Al2C (P-3m1), Pb substituting for Al, 1 in 18 | r2SCAN+rVV10 | substitution energy: 2.87 eV
(100)-oriented orthorhombic Cu2Ti surface (Cmcm, #63), 11.8 Å film | r²SCAN | surface energy: 2.34 J/m2
YCoGe (P4/nmm), neutral Y vacancy, 24-atom cell, from the pure elements | r2SCAN+rVV10 | formation energy: 3.40 eV
(11-20)-oriented rhombohedral CaBa4Te5 surface (R-3m, #166), 4.8 Å film | HISS | calculated band gap: 3.34 eV
(110)-oriented cubic MgS2 surface (Pa-3, #205), 8.6 Å film | GGA-PBEsol | calculated smallest direct gap: 1.920 eV
AuCu2InS4 (I-42m), neutral Cu vacancy, 32-atom cell | r²SCAN (remark: doubtful: the average over energy may be far from the value at the Fermi level itself, and can even change the other way) | density of states within about 0.4 eV of the Fermi level: 0.610 states/eV per atom
(001)-oriented monoclinic GaBiO3 surface (P21/c, #14), 15.1 Å film | GGA-PBEsol | ionization energy: 5.77 eV
(10-11)-oriented rhombohedral ULi6O6 surface (R-3m, #166), 15.5 Å film | HSE | mean distance to the nearest neighbour: 1.933 Å | distance between the film's outermost nuclei: 13.69 Å | shortest distance between two atoms: 1.876 Å
CuSbS2 (C2/c), (001) surface, 10.6 Å film | HSE (remark: doubtful) | calculated smallest direct gap: 0.601 eV; vs experiment: bulk CuSbS2 (Pnma): smallest direct gap 1.45 eV (powder, diffuse reflectance)
Y3Zn9Al2 (C2/m), Pb substituting for Al, 1 in 4 | r2SCAN+SOC | density of states within about 0.4 eV of the Fermi level: 0.403 states/eV per atom
monoclinic Al3Ag5 (Cm, #8), neutral Ag vacancy (site 1 of 4), 32-atom cell, Ag-rich | GGA-PBEsol | formation energy: 0.72 eV
triclinic BiAs2S4 (P1, #1) | HSE | calculated widest gap near the Fermi level: 1.962 eV | calculated gap between filled and empty levels: 1.962 eV
monoclinic AlAu2Sr2 (C2/m, #12), neutral Al-on-Au antisite defect (9-fold site), 30-atom cell | r²SCAN | density of states within about 0.4 eV of the Fermi level: 0.595 states/eV per atom
melilite-type MgSr2Si2O7 | GGA-PBEsol | volume: 13.8 Å³/atom; vs experiment: volume 13.81 Å³/atom (293 K, diffraction)
(0001)-oriented rhombohedral Au2Pd3Ca surface (R-3m, #166), 7.0 Å film | r²SCAN | mean distance to the nearest neighbour: 2.823 Å | distance between the film's outermost nuclei: 5.496 Å | shortest distance between two atoms: 2.795 Å
(001)-oriented orthorhombic InMgSr3 surface (Cmcm, #63), 5.8 Å film | GGA-PBEsol | work function: 2.63 eV